Computed values

Task: estimate the HSE06 result for an InAgGeO₄(100) slab (space group I-4, tetragonal) (10.8 Å slab).
Answer: calculated E_g 2.27 eV

Q: What does GW (G0W0@r2SCAN) give for MgIn2Se4 (space group Fd-3m)?
A: The calculated largest energy gap near the Fermi level is 1.913 eV and the calculated highest occupied to lowest unoccupied eigenvalue gap is 1.913 eV.

Q: What does PBEsol give for a SnAg₆Mg₈(10-11) slab (space group R-3, rhombohedral) (12.8 Å slab)?
A: The density of states N(E) averaged over approximately E_F ± 0.2 eV is 0.409 states/eV per atom.

Task: estimate the r2SCAN result for MgZnPbMnO6 (space group R3).
Answer: magnetic moment per atom 0.30 μB/atom

Task: estimate the PBEsol result for neutral Zn on the Cd site (site 1 of 6) in ZnCd₆S₂Se₅ (space group R3m, rhombohedral) (vs. pure elements, 42 atoms/cell).
Answer: formation energy -0.20 eV

Q: What does PBEsol give for Tl₃Rb₆As₂P (space group C2, monoclinic) (remark: doubtful: the gap is so narrow that the bands may be inverted)?
A: The CBM effective mass is 0.38 m_0.

Task: estimate the HSE06 result for the (11-20) surface of InGa3AsSb3 (space group R3m) (4.3 Å film).
Answer: calculated minimum direct energy gap 1.942 eV

Q: What does HSE06 give for PdRuSi₄ (space group R-3m, rhombohedral) (remark: doubtful: it includes the strain energy of another functional's geometry)?
A: The ΔH_f is -0.33 eV/atom.

Task: estimate the PBEsol result for the neutral Ge vacancy in Al₂Ni₉Ge (space group P4/mmm, tetragonal) (vs. pure elements, 48 atoms/cell).
Answer: formation energy 3.42 eV

Task: estimate the r2SCAN+rVV10 result for a SnAg₂SSe₂(010) slab (space group Cmc2₁, orthorhombic) (3.6 Å slab).
Answer: surface energy σ 0.38 J/m2

Task: estimate the AM05 result for As on the S site (next to 2 Mn and 1 Ta) in a sheet of Mn₂TaS₆ (1-in-18 replacement) (remark: doubtful: the result may have an error that comes from the set-up or the analysis).
Answer: work function Φ 5.49 eV

Task: estimate the HSE06 result for Al on the Ru site (site 1 of 2) in 9R-barium ruthenium trioxide (space group R-3m, rhombohedral) (1-in-6 replacement).
Answer: density of states N(E) averaged over approximately E_F ± 0.4 eV 0.345 states/eV per atom

Task: estimate the HSE06 result for Li on the Al site in chalcopyrite silver aluminium diselenide (1-in-8 replacement) (remark: doubtful: the moment doesn't fit the electron count, so bands are partly filled on this k-mesh).
Answer: calculated largest energy gap near the Fermi level 2.093 eV, calculated highest occupied to lowest unoccupied eigenvalue gap 0.000 eV, net spin magnetic moment per cell 1.747 Bohr magnetons and highest spin moment of any atom 0.163 Bohr magnetons
In experiments on undoped AgAlSe2 (I-42d), the band gap is 2.55 eV.

Q: What does r2SCAN+rVV10 give for Mn on the Sn site in alpha-tin(II) oxide (1-in-16 replacement)?
A: The density of states N(E) averaged over approximately E_F ± 0.4 eV is 0.025 states/eV per atom, the spin polarization P close to the Fermi level is 0.48 %, the net spin magnetic moment per cell is 5 Bohr magnetons and the highest spin moment of any atom is 4.221 Bohr magnetons.

Task: estimate the HSE06 result for the (100) surface of Hf4TiC5 (space group I4/m) (3.6 Å film).
Answer: calculated E_g 0.00 eV

Q: What does HSE06 give for neutral Ru on the La site (17-fold site) in Zn₉Ru₂La₃ (space group C2/m, monoclinic) (28 atoms/cell)?
A: The density of states N(E) averaged over approximately E_F ± 0.4 eV is 0.441 states/eV per atom.

Task: estimate the r2SCAN+rVV10 result for an AgLi₂AsS₄(100) slab (space group I-42m, tetragonal) (11.1 Å slab).
Answer: surface energy σ 0.63 J/m2

Task: estimate the r2SCAN+D3(BJ) result for Te on the S site (site 7 of 7) in ReW₃S₇Se (space group P3m1, trigonal) (1-in-21 replacement).
Answer: substitution energy 1.61 eV

Q: What does r2SCAN+SOC give for La2Pt3NiSi4 (space group C222)?
A: The density of states N(E) averaged over approximately E_F ± 0.4 eV is 0.509 states/eV per atom.

Q: What does HSE06 give for Sn on the Ge site in RhZr₄Ge (space group I422, tetragonal) (1-in-4 replacement)?
A: The substitution energy is 1.10 eV.

Task: estimate the HSE06+D3(BJ) result for the neutral Se vacancy (site 7 of 7) in Ga₄In₄Se₇Te (space group P1, triclinic) (vs. pure elements, 32 atoms/cell) (remark: doubtful: it includes the strain energy of another functional's geometry).
Answer: formation energy 3.00 eV

Q: What does PBEsol give for an Al₃GaW₃Ge₂(001) slab (space group C2, monoclinic) (20.0 Å slab)?
A: The work function Φ is 4.42 eV.

Q: What does HISS give for V2CS (space group R-3m)?
A: The density of states N(E) averaged over approximately E_F ± 0.4 eV is 0.379 states/eV per atom.

Q: What does PBEsol give for the (010) surface of Sc5TiAs6 (space group C2/m) (11.4 Å film)?
A: The density of states N(E) averaged over approximately E_F ± 0.2 eV is 0.325 states/eV per atom.

Task: estimate the LDA result for the (11-20) surface of MgVN2 (space group R-3m) (5.8 Å film).
Answer: magnetic moment per atom 0.00 μB/atom

Task: estimate the r2SCAN+SOC result for Al₂PdPtLa (space group P4/nmm, tetragonal).
Answer: volume 19.5 Å³/atom

Task: estimate the vdW-DF3-opt1 result for a (100) film of KAgF5 (about 13 Å thick (on the ordered crystal's own axes)).
Answer: work function Φ 8.82 eV

Q: What does r2SCAN give for Ge on the In site in InRbAs (space group C2/m, monoclinic) (1-in-12 replacement) (remark: doubtful)?
A: The substitution energy is 1.24 eV.

Task: estimate the HSE06 result for Ba₄SiGeO₈ (space group Pm, monoclinic).
Answer: ΔE_mix vs. P21/m Ba₂SiO₄ and P21/m Ba₂GeO₄ 3.973 meV per atom

Task: estimate the PBEsol result for Zn₂Pd₁₂NbTa (space group I4/mmm, tetragonal).
Answer: density of states N(E) averaged over approximately E_F ± 0.4 eV 0.493 states/eV per atom, G_VRH 81.47 GPa, aggregate Young's modulus Y (VRH) 215.5 GPa, highest zone-center phonon frequency of the computed cell 240.1 1/cm, ΔE_mix vs. P4/mmm TaPd₆Zn and P4/mmm NbPd₆Zn 0.125 meV per atom and VRH Poisson's ratio 0.322

Task: estimate the r2SCAN result for Al₂Ag₂Ba (space group I4/mmm, tetragonal).
Answer: density of states N(E) averaged over approximately E_F ± 0.4 eV 0.515 states/eV per atom

Task: estimate the MACE-MPA-0 (machine-learned potential) result for Sn₄P₇N (space group R3, rhombohedral).
Answer: G_VRH 26.73 GPa, aggregate Young's modulus Y (VRH) 66.74 GPa, highest zone-center phonon frequency of the computed cell 536.3 1/cm, VRH Poisson's ratio 0.249, longitudinal sound velocity v_l (polycrystalline) 4.088 km/s and transverse wave speed c_T in a polycrystalline solid 2.365 km/s